First-principles data

r2SCAN meta-GGA predicts that calcium sulfate (CaSO4) (space group P6_222) has a shear modulus of 37 GPa and a Young's modulus of 94 GPa. Measurements on CaSO4 (Cmcm) find a shear modulus of 29.3 GPa (295 K, Voigt-Reuss-Hill average of measured elastic constants). Measurements on CaSO4 (anhydrite, Cmcm) find a Young's modulus of 79 GPa.
r2SCAN meta-GGA predicts that the (112) surface plane of Mg3MoN4 (space group I-42m) has a surface energy of 1.77 J/m².
r²SCAN+rVV10 gives CdZn2O3 (space group Imm2) a net moment of 0.00 μB per atom.
DFT (PBEsol) predicts that the (10-12) surface plane of Li3V2Sb4 (space group P6_3/mmc) has a surface energy of 0.93 J/m².
r2SCAN meta-GGA gives Li3SbSe4 (space group I-42m) a density of 3.76 g/cm³, an energy above competing phases of -3 meV/atom and a cohesive energy of 3.07 eV/atom.
HSE06 hybrid DFT gives BaSrY4O8 (space group Pmc2_1) a theoretical least direct gap of 4.98 eV.
r2SCAN meta-GGA predicts that HfCoSn (space group P-62m) has a density of 11.44 g/cm³, an energy above competing phases of 13 meV/atom, a cohesive energy of 5.16 eV/atom and a states at Fermi level of 0.21 per eV per atom.
AMSET (on r²SCAN's bands) gives germanium ditelluride (GeTe2) (space group I-42d) (light: sun, lifetime: 1, gap: G0W0, bands: semilocal) a mobility of electrons in the cell of 74.5 cm²/(V s) and a mobility of holes in the cell of 68.0 cm²/(V s).